[DFT (PBEsol)] ordered PbS0.5Te0.5(11-20) surface in R-3m, rhombohedral, 8.9 Å slab: E_vac − E_CBM = 3.59 eV
[PBEsol+D3(BJ)] romarchite (SnO), two-dimensional (2D) nanosheet, number of layers: 3: E_vac − E_CBM = 3.80 eV [experiment: SnO (P4/nmm): electron affinity = 3.8 eV (printed film about 4 nm thick, UPS)]
[PBE0@PBE] Cs2O(11-20) surface in R-3m, rhombohedral, 10.7 Å slab: E_vac − E_CBM = 1.08 eV [experiment: Cs2O (R-3m): electron affinity = 0.6 eV]
[r2SCAN meta-GGA] CrSiTe3, two-dimensional (2D) nanosheet: E_vac − E_CBM = 4.49 eV
[RPBE] ordered Cd0.8Hg0.2Te(100) surface in I-4, tetragonal, 10.3 Å slab: E_vac − E_CBM = 3.82 eV
[PBE+D3(BJ)] TiSSe in R3m, rhombohedral, two-dimensional (2D) nanosheet, 1L: E_vac − E_CBM = 5.69 eV
[DFT (PBEsol)] NaLiSb2Se4(010) surface in Cm, monoclinic, 11.5 Å slab: E_vac − E_CBM = 4.39 eV
[RPBE] Zn6TeS2Se3(100) surface in C2, monoclinic, 6.0 Å slab: E_vac − E_CBM = 3.47 eV
[HSE06 hybrid DFT] Mg4SiGe in R-3m, (11-20) surface, 11.2 Å film: E_vac − E_CBM = 3.56 eV
[DFT (PBE)] Pb3Si5(11-20) surface in R3m, rhombohedral, 4.3 Å slab: E_vac − E_CBM = 4.26 eV
[r2SCAN+rVV10] GeCrTe3 in R-3, sheet, 2 layers: E_vac − E_CBM = 4.59 eV
[revPBE] t-HfO2(100) surface, 5.4 Å slab: E_vac − E_CBM = 1.90 eV [experiment: HfO2 (phase not stated): electron affinity = 2.7 eV]
[rev-vdW-DF2] Ge3SSeTe in P3m1, sheet, 1 layer (remark: doubtful): E_vac − E_CBM = 5.74 eV
[LAK] Sc2Ge2S5 in P-3m1, sheet, 1 layer: E_vac − E_CBM = 4.75 eV
[r2SCAN+rVV10] InBP2(11-20) surface in R3m, rhombohedral, 3.6 Å slab: E_vac − E_CBM = 4.13 eV
[HSE06@PBE] α-SnSe, two-dimensional (2D) nanosheet, number of layers: 4 (remark: doubtful: the step to a band edge, which was taken from another method's bands, may not hold here): E_vac − E_CBM = 3.44 eV [experiment: SnSe (orthorhombic (GeS-type, Pnma)): electron affinity = 4.03 eV ((100) face, photoemission plus optical absorption)]
[HSE06@PBE] MgF2, slab cut parallel to the (100) plane, ≈9 Å thick, F → H substitution at the outermost F sites: E_vac − E_CBM = 1.75 eV
[rev-vdW-DF2] InBNSb(11-20) surface in P3m1, trigonal, 7.2 Å slab: E_vac − E_CBM = 4.26 eV
[PBE+D3] α-quartz BeF2 in P3121, (0001) surface, 5.3 Å film: E_vac − E_CBM = 2.26 eV
[DFT (PBEsol)] SrAl2Si2(11-20) surface in P-3m1, trigonal, 10.4 Å slab: E_vac − E_CBM = 3.53 eV
[HSE06@PBE] In3P2As(010) surface in Imm2, orthorhombic, 12.6 Å slab: E_vac − E_CBM = 4.06 eV
[HSE06 hybrid DFT] gray As in R-3m, rhombohedral, two-dimensional (2D) nanosheet, number of layers: 2: E_vac − E_CBM = 3.89 eV
[RPBE+D3] wurtzite MgSe in P63mc, (10-10) surface, 11.0 Å film: E_vac − E_CBM = 3.52 eV
[WC] scheelite ZrGeO4(001) surface, 7.9 Å slab: E_vac − E_CBM = 3.54 eV
[HSE06 hybrid DFT] scheelite-type ThGeO4(001) surface, 14.3 Å slab: E_vac − E_CBM = 2.23 eV
[DFT (PBE)] TiPI in P3m1, sheet, 1 layer (remark: doubtful): E_vac − E_CBM = 3.81 eV
[DFT (PBE)] Sc4InN5 in I4/m, (100) surface, 14.4 Å film: E_vac − E_CBM = 2.76 eV
[HSEsol] Hg2ZnTe3(010) surface in Imm2, orthorhombic, 13.8 Å slab: E_vac − E_CBM = 4.41 eV
[vdW-DF] InGaS2 in R3m, sheet, 4 layers (remark: doubtful): E_vac − E_CBM = 5.31 eV
[HSE06@PBE] zinc-blende GaAs in F-43m, (110) surface, 6.1 Å film: E_vac − E_CBM = 4.41 eV [experiment: electron affinity = 4.07 eV (single crystal, (110) face, photoelectric threshold minus gap)]
[PBE+D4] θ-Al2O3(100) surface, 5.8 Å slab: E_vac − E_CBM = 2.75 eV [experiment: Al2O3 (phase not stated): electron affinity = 1.92 eV]
[HSE06@PBE] ordered In0.5Al0.5P(010) surface in Cm, monoclinic, 10.0 Å slab: E_vac − E_CBM = 3.60 eV